compound	symmetry	observed	functional	result
VMn2Ga5	I4/mmm	-	DFT-r2SCAN	Fermi-level density of states 0.41 per eV per atom
Ta4Ni3S16	C2/m	-	r²SCAN+rVV10	density of states at the Fermi level with spin-orbit coupling 0.17 per eV per atom; cohesive energy E_c including the spin-orbit interaction 4.90 eV atom⁻¹
In1 Y1	Pnma, No. 62	In1 Y1 (Pm-3m): volume 27.65 Å³/atom (diffraction)	DFT-r2SCAN	volume 27.0 Å³ per atom
Ge2 O12 Y5	C2/m, No. 12	-	DFT-HSE06	largest magnitude of the magnetisation integrated over one O-centred atomic sphere 0.18 Bohr magnetons